Computed values

Task: estimate the hybrid DFT (HSE06) result for alpha-Sm (R-3m).
Answer: lattice constant a 3.709 Å and lattice constant c 26.637 Å
Measurements on Sm (R-3m) find a = 3.621, c = 26.25 Å (α-Sm (rhombohedral), 298 K, hexagonal cell).

Q: What does DFT (r2SCAN) give for half-Heusler ZrNiSn (F-43m)?
A: The lattice constant a is 6.115 Å.
In the lab, it shows a = 6.11 Å (half-Heusler, MgAgAs type).

Task: estimate the DFT (PBEsol) result for cubic cesium sodium iron chloride.
Answer: lattice constant a 10.260 Å
Experimentally, it has a = 10.333 Å (X-ray powder diffraction).

Q: What does B3LYP give for body-centered cubic barium metal?
A: The lattice constant a is 5.154 Å.
In experiments on it, a = 5.03 Å (bcc).

Task: estimate the SCAN result for β-lead(IV) oxide (P4_2/mnm).
Answer: lattice constant a 4.989 Å and lattice constant c 3.407 Å
Experimentally, PbO2 (P42/mnm) has a = 4.946, c = 3.379 Å (rutile).

Task: estimate the revPBE result for uranium trisilicide (USi3) (Pm-3m).
Answer: lattice constant a 4.039 Å
As measured, it has a = 4.035 Å (Cu3Au type).

Q: What does DFT (PBEsol) give for C16 Zr2Ni?
A: The lattice constant a is 6.423 Å and the lattice constant c is 5.144 Å.
In experiments on it, a = 6.487, c = 5.266 Å (diffraction).

Task: estimate the DFT (PBE) result for filled skutterudite EuRu4Sb12.
Answer: lattice constant a 9.399 Å
In the lab, it shows a = 9.282 Å (X-ray diffraction).

Q: What does DFT (r2SCAN) give for CaB6 (Pm-3m)?
A: The lattice constant a is 4.137 Å.
In the lab, it shows a = 4.15 Å (CaB6 type (D21)).

Q: What does r2SCAN+D4 give for terbium tetraboride (TbB4) (P4/mbm)?
A: The lattice constant a is 7.091 Å and the lattice constant c is 4.011 Å.
In experiments on it, a = 7.118, c = 4.029 Å (tetragonal).

Q: What does r2SCAN0 give for rhombohedral antimony(III) telluride (R-3m)?
A: The lattice constant a is 4.263 Å and the lattice constant c is 32.312 Å.
In experiments on it, a = 4.25 Å (hexagonal cell).

Task: estimate the r2SCAN+D3 result for zinc blende cadmium telluride.
Answer: lattice constant a 6.521 Å
As measured, CdTe (F-43m) has a = 6.481 Å (zincblende, 300 K).

Q: What does MS2 give for yellow-phase cesium tin triiodide (Pnma)?
A: The lattice constant a is 10.610 Å, the lattice constant b is 4.790 Å and the lattice constant c is 17.928 Å.
Measurements on it find a = 10.35, b = 4.763, c = 17.684 Å (300 K, diffraction, on the paper's own axes).

Q: What does AM05 give for sodium metasilicate (Na2SiO3) (Cmc2_1)?
A: The lattice constant a is 10.598 Å, the lattice constant b is 6.134 Å and the lattice constant c is 4.849 Å.
Experiment gives it a = 10.43, b = 6.02, c = 4.81 Å (diffraction, on the paper's own axes).

Q: What does HSEsol give for Ba2BiInSe5 (Cmc2_1)?
A: The lattice constant a is 4.284 Å, the lattice constant b is 19.001 Å and the lattice constant c is 13.135 Å.
In the lab, Ba2BiInSe5 (Cmc21) shows a = 4.328, b = 19.117, c = 13.181 Å (293 K, diffraction, on the paper's own axes).

Q: What does OFR2 give for paraelectric antimony sulfide iodide (Pnma)?
A: The lattice constant a is 8.619 Å, the lattice constant b is 4.056 Å and the lattice constant c is 10.246 Å.
In experiments on it, a = 8.52, b = 4.1, c = 10.13 Å (diffraction, on the paper's own axes).